DFT results

[DFT-PBE] CoFe, (110) film, about 8 Å thick, with Al for the outermost Fe: calculated band gap = 0.0 eV
[HSE06@PBE] CaMg2Sb2, film, in (0001) orientation,, ≈8 Å thick, Mg → Pb substitution at the outermost Mg sites (remark: doubtful: the gap is so narrow that the bands may be crossed or inverted): calculated band gap = 0.1 eV
[DFT-HSE06] BiSb3Te6 [Cm], sheet, 1 layer: calculated band gap = 1.1 eV; vs experimental value: bulk BiSb3Te6 (alloy, R-3m): band gap = 0.17 eV (FTIR absorption edge)
[DFT (LDA)] monoclinic FeH4MnO4 [#10], two-dimensional (2D) nanosheet, thickness 1 layer (remark: not the ground state): calculated band gap = 0.0 eV